First-principles data

- rhombohedral SrZrN₂ (space group R3̄m, #166), temperature: 300, mass of: Sr, mass: 40.1: Boltzmann equation in the hybrid HSE06, with Sr's mass set to 40.1 relative coherence contribution to the lattice thermal conductivity at 300 K (BTE, HSE06, mass of one element modified) 7.59 %, HSE06-BTE ratio of four-phonon to total scattering for heat-conducting modes at T = 300 K, with the mass of one atomic species altered 20.0 %, κ_L-weighted median phonon MFP at 300 K (HSE06 BTE, one element's atomic mass modified) 4.7 nm, a-axis phonon thermal conductivity κ_ph at T = 300 K from HSE06 Boltzmann transport with one element's mass artificially changed 5.87 W/(m K), BTE-calculated LTC along the b axis at 300 K using the HSE06 hybrid functional with one element assigned a different mass 5.87 W/(m K), HSE06 phonon thermal conductivity in the c direction at 300 K from the Boltzmann transport equation with the mass of one atomic species changed 3.63 W/(m K)
- tetragonal Ba₃GeO₅ (100) surface (space group I4/mcm, #140): r²SCAN γ_surf 0.79 J m⁻²
- monoclinic Cs₂HfCl₄F₂ (space group C2/m, #12): HSE calculated direct band gap 5.71 eV
- rhombohedral MgCoF₆ (space group R3̄, #148): r²SCAN formation energy -2.57 eV per atom
- triclinic In₅SnSb₃Te (space group P1, #1), temperature: 300: Boltzmann equation in the hybrid HSE06 (remark: k-mesh untested) mean phonon thermal conductivity at 300 K from Boltzmann transport with the HSE06 hybrid functional 5.92 W/(m K), lowest principal lattice thermal conductivity (LTC) at 300 K from an HSE06 phonon BTE calculation 5.86 W/(m K), ratio of κ_L along the most conductive direction to that along the least conductive at 300 K (Boltzmann transport, HSE06) 1.02
- monoclinic Cr₂F₅ (space group C2/c, #15): r²SCAN magnetic moment per atom 0.00 μB per atom
- BaCaCd4 (space group P6/mmm): GGA-PBEsol logarithmic average phonon frequency ω_log 6.7 meV, defect-free London length λ_L 71 nm, intrinsic coherence length ξ_0 317 nm, superconducting gap variation over the Fermi surface 51 %, λ × mean-squared phonon energy 51 meV²
- rhombohedral ZnIn₂SnO₆ (space group R3, #146): PBEsol, with HSE06's band energies percentage of hole resistivity due to acoustic phonon scattering (rounded to the nearest 5%) 15 %, τ_m (holes) 4 fs, c-axis hole mobility (tetragonal, trigonal or hexagonal crystal) 2 cm²/Vs, mobility of holes along the most favourable axis, computed using full matrix elements 2 cm²/Vs, p-type Seebeck coefficient magnitude predicted by that model for 10¹⁸ carriers/cm³ 770 uV/K, m*_DOS,h (HSE06 bands) 14.30 m_e
- Li6CuIn12 (space group R-3): r2SCAN+rVV10 formation energy -0.18 eV per atom
- cubic Zr₆Rh₇Al₁₆ (space group Fm3̄m, #225): r²SCAN density 6.11 g/cm³, crystal binding energy relative to isolated atoms 5.37 eV per atom, Fermi-level density of states 0.488 per eV per atom
- orthorhombic ScNi₃Si₂ (space group Pmmn, #59): r²SCAN volume 13.0 Å³/atom
- monoclinic Cu₂SiSe₃ (112̄) surface (space group Cc, #9): r2SCAN+rVV10 γ_surf 0.57 J m⁻²
- HgPt2S3 (space group P-3m1): r²SCAN B_0 70 GPa
- orthorhombic CaCuAl₄ (112) surface (space group Cmcm, #63): r2SCAN+rVV10 work function 4.06 eV
- karelianite (V₂O₃): r2SCAN+U, with HSE06's ε∞ static dielectric constant ε_0 13.9
- Cu2GeTeS2 (space group Imm2): r²SCAN calculated band gap 0.34 eV
- monoclinic GeSi₂Se₆ (space group C2/c, #15): HSE calculated direct band gap 2.08 eV
- rock-salt YTe (space group Fm3̄m, #225): r²SCAN B_0 66 GPa [experiment: bulk modulus = 67 GPa (powder, high-pressure energy-dispersive XRD)]
- orthorhombic Cu₃PSe₂S₂ (space group Pmn2₁, #31): Boltzmann equation in r2SCAN proportion of κ_L due to wave-like phonon tunnelling at 300 K (Boltzmann equation, r2SCAN) 5.07 %, r2SCAN anisotropy ratio (max/min) of the lattice thermal conductivity κ_L at 300 K 1.37, lattice thermal conductivity along the least conductive direction at 300 K (r2SCAN) 2.20 W/(m K), mode-averaged phonon linewidth normalized by frequency at 300 K with the r2SCAN meta-GGA 3.5 %, mean κ_lat at T = 300 K obtained by solving the phonon Boltzmann equation with r2SCAN force constants 2.61 W/(m K)
- tetragonal CaMg₃SiN₄ (space group I4₁/a, #88): HSE calculated direct band gap 3.92 eV, density 3.02 g/cm³, energy relative to competing phases -30 meV per atom
- tetragonal MgHgZn₂S₄ (space group I4̄, #82), temperature: 300, grain: 20: r²SCAN lattice contribution to the c-axis thermal conductivity at 300 K from Boltzmann transport theory at the r2SCAN level 3.10 W/(m K)
- orthorhombic TiOF (space group Pmmn, #59): r2SCAN, from the optical spectrum free-carrier plasma energy 3.77 eV
- Be2Si2Sb3P (space group C2): r2SCAN+rVV10 formation energy -0.04 eV per atom
- rhombohedral Mg₂GaSbO₆ (101̄7) surface (space group R3, #146): r²SCAN (remark: may be polar) γ_surf 1.37 J m⁻²